Simulation summary

- Ge<sub>6</sub>Si<sub>3</sub>C in R3m, rhombohedral, +1.2% (0001) biaxial strain: r2SCAN length of lattice vector a 3.872 Å, cell parameter along the c axis 46.68 Å, D<sub>calc</sub> 4.372 g cm⁻³, mean nearest-neighbour distance 2.297 Å, shortest bond length from C to its first coordination sphere 1.988 Å, distance from carbon to the furthest atom in its first coordination sphere 1.988 Å
- Cd2GeTe4 in I-42m: MACE-MPA-0 (machine-learned potential) (remark: without LO-TO splitting) highest optical phonon frequency at Γ 205 cm^-1
- Ni2VPO7 in Cm, spins up-up-down: PBEsol+U magnetic moment per atom 0.12 μ_B/atom
- Hg2ZnSe2Te in I-4m2: Stillinger-Weber (force field) single-crystal elastic constant C44 20.48 GPa, ν<sub>VRH</sub> 0.351, polycrystalline longitudinal sound velocity 3.121 km s⁻¹, S-wave velocity of the polycrystalline material 1.497 km s⁻¹, Debye temperature (elastic) 165.4 K
- SrAg<sub>4</sub>Zn in P-6m2, hexagonal, +1% (0001) biaxial strain: optB88-vdW (remark: doubtful) average DOS within approximately ±0.2 eV of the Fermi level 0.437 states/eV per atom
- Ru<sub>6</sub>PtNi<sub>2</sub> in P-3m1, trigonal: r2SCAN+SOC computed band gap 0.00 eV
- TiGa<sub>7</sub> in Fm-3m, cubic, +1% (001) biaxial strain: r2SCAN average DOS within approximately ±0.2 eV of the Fermi level 0.507 states/eV per atom, energy difference ΔE with respect to the unstrained lattice 1.414 meV atom⁻¹, average in-plane stress (tensile positive) 1.212 GPa
- La<sub>2</sub>Cu<sub>3</sub>ZnSn<sub>4</sub> in P-4m2, tetragonal, +1.5% (001) biaxial strain: PBEsol cell volume per atom 21.5 A^3/atom
- Mo<sub>3</sub>VSe<sub>4</sub>Te<sub>4</sub> in Pm, monoclinic: LDA average DOS within approximately ±0.4 eV of the Fermi level 0.396 states/eV per atom
- coesite (SiO<sub>2</sub>), -0.8% (010) biaxial strain: HSE06 length of lattice vector a 7.135 Å, b-axis lattice constant 12.47 Å, cell parameter along the c axis 7.121 Å, D<sub>calc</sub> 2.906 g cm⁻³, mean nearest-neighbour distance 1.608 Å, shortest bond length from Si to its first coordination sphere 1.599 Å; vs lab value: SiO2 (coesite (monoclinic), C2/c): a = 7.136, b = 12.369, c = 7.174 Å (single crystal, single-crystal X-ray diffraction, on the paper's own axes); unstrained SiO2 (low moganite, C2/c): density 2.62 g/cm³ (298 K, crystallographic)
- ordered Co<sub>3</sub>Al<sub>2.5</sub>Ga<sub>1.5</sub> in Pm, monoclinic, Pm-ordered, unlike-pair fraction 50%: r2SCAN+rVV10 average DOS within approximately ±0.4 eV of the Fermi level 0.663 states/eV per atom
- B6As in R-3m, +1.5% shear strain between [0001] and [11-20]: MS2 directionally averaged hole effective mass (harmonic mean) 0.577 m_0, energy difference ΔE with respect to the unstrained lattice 1.211 meV atom⁻¹, shearing stress 2.815 GPa
- A-type Ce<sub>2</sub>O<sub>3</sub>: PBEsol spin polarisation near the Fermi level 93.31 %, largest local spin magnetic moment μ<sub>spin</sub> 0.888 Bohr magnetons
- Zn<sub>3</sub>STe<sub>2</sub> in C222, orthorhombic, -0.75% (001) biaxial strain: HSE06 computed band gap 1.20 eV
- Sc<sub>3</sub>Au<sub>2</sub>Hg in P4/mmm, tetragonal: PBEsol (remark: without LO-TO splitting) highest optical phonon frequency at Γ 235 cm^-1
- Mn2Au4Cu3 in C2/m: PET-OMat-S (machine-learned potential) (remark: without LO-TO splitting) highest optical phonon frequency at Γ 204 cm^-1